Simulation summary

* trigonal barium strontium hafnium oxide BaSr₂Hf₃O₉ in P3̄m1: DFT-PBEsol (remark: doubtful: it includes the strain energy of another functional's geometry) formation enthalpy -3.48 eV atom⁻¹
* FeB-type NiY, biaxial ε∥ = +0.8%, (001) plane: DFT-PBEsol lattice constant a 7.090 Å, lattice parameter b 4.107 Å, lattice parameter c 5.340 Å, mass density 6.305 g/cm3, average nearest-neighbour interatomic distance 2.650 Å, d_min(Y–first shell) 2.814 Å; vs expt.: NiY (Pnma): a = 7.156, b = 4.124, c = 5.515 Å (diffraction, on the paper's own axes)